Simulation summary

crystal, symmetry, case, functional, remark, highest zone-center phonon [cm-1], experimental value
L1₀-ordered AuAg, -, -3% uniaxial strain along [100], EAM (force field), without LO-TO splitting, 155, -
hexagonal sodium antimonide, P63/mmc, -, PET-OMAD-S (machine-learned potential), without LO-TO splitting, 197, -
ordered Mg0.25Zn0.75O, P3m1, +2.4% biaxial strain in the (11-20) plane, r²SCAN, without LO-TO splitting, 591, -
intermetallic MgRh2Al, Fm-3m, -, PW91, without LO-TO splitting, 343, -
intermetallic Co2NiMn, I4/mmm, -, SevenNet-0 (machine-learned potential), doubtful: it relaxed to a cell whose proportions differ from the given one's by over 8%; without LO-TO splitting, 240, -
zinc blende ZnS, F-43m, +1.5% shear strain between [001] and [110], Stillinger-Weber (force field), without LO-TO splitting, 474, unstrained ZnS (F-43m): highest zone-centre phonon 277 cm⁻¹ (Raman scattering at room temperature)
RuCoAl2, Fm-3m, -, PBE, without LO-TO splitting, 343, -
LaYO3, P3m1, at 10 GPa, PBEsol, without LO-TO splitting, 521, -
intermetallic TaCo2Al, P4/mmm, -, PBE, without LO-TO splitting, 335, -
rock salt silver(I) chloride, Fm-3m, -, LAK, without LO-TO splitting, 100, "highest zone-centre phonon 119 cm⁻¹ (25 K, far-infrared reflection)"
Sr2GaTaO6, I4/m, -1% biaxial strain in the (001) plane, PBE, without LO-TO splitting, 815, -
zinc blende cadmium telluride, F-43m, "+2% biaxial strain in the (111) plane, other dimensions held", bond-order (force field), without LO-TO splitting, 176, unstrained CdTe (F-43m): highest zone-centre phonon 141 cm⁻¹ (Raman scattering)
ReO3-type tungsten(VI) oxide, -, +0.8% uniaxial strain along [001], LDA, without LO-TO splitting, 603, -
ordered Zr0.5Ti0.5N, P4/mmm, -2.4% biaxial strain in the (001) plane, PET-OMAD-S (machine-learned potential), without LO-TO splitting, 647, -
luzonite-type In0.75Ga0.25As, P-43m, -, PET-OMAD-S (machine-learned potential), without LO-TO splitting, 225, -
CaMg2Sb2 (calcium magnesium antimonide), P-3m1, on the lattice of CaMg2Bi2, SevenNet-l3i5 (machine-learned potential), without LO-TO splitting, 197, -
ScInAl2N4, I-4, -, PET-OMAD-S (machine-learned potential), without LO-TO splitting, 666, -
ordered CdS0.5Te0.5, P3m1, -, PET-OMat-S (machine-learned potential), without LO-TO splitting, 240, -
LuNi2Si2 (lutetium nickel silicide), I4/mmm, -, r²SCAN, without LO-TO splitting, 425, -
MnAl (manganese aluminum), Pm-3m, -, LDA, without LO-TO splitting, 354, -
vacancy-ordered double perovskite cesium hexaiodostannate, -, -2% uniaxial strain along [001], r²SCAN, without LO-TO splitting, 161, -
intermetallic AgIn, P4/mmm, "+3.6% biaxial strain in the (001) plane, other dimensions held", PET-OMat-S (machine-learned potential), without LO-TO splitting, 98, -
BaTiO3 (BTO), Amm2, at 3 GPa, PBE, without LO-TO splitting, 531, BaTiO3 (Amm2) at ambient pressure: highest zone-centre phonon 532 cm⁻¹ (Raman scattering)
LuCrO3 (lutetium chromite), Pnma, at 3 GPa, PET-OMat-S+D3(BJ) (machine-learned potential), not the ground state; without LO-TO splitting, 686, -
ordered ZnSe0.5Te0.5, R3m, +1.5% biaxial strain in the (0001) plane, r²SCAN, without LO-TO splitting, 208, -
ordered NbW0.75Mo0.25, Pm, -, PET-MAD-S 1.6 (machine-learned potential), without LO-TO splitting, 205, -
ordered Mg2Sn0.5Si0.5O4, F-43m, -, rigid-ion Morse (force field), without LO-TO splitting, 894, -
InGaAlAs3 (indium gallium aluminum arsenide), P3m1, -, r²SCAN+D3(BJ), without LO-TO splitting, 373, -
ZrBeSi (zirconium beryllium silicide), P63/mmc, -2% biaxial strain in the (11-20) plane, LDA, without LO-TO splitting, 721, -
L10 iron platinum, P4/mmm, -, MACE-MPA-0 (machine-learned potential), without LO-TO splitting, 198, -
Sr2MgMoO6, I4/m, -, PBEsol, without LO-TO splitting, 807, -
delafossite CuRhO2, R-3m, +1.5% biaxial strain in the (0001) plane, SevenNet-0 (machine-learned potential), without LO-TO splitting, 585, -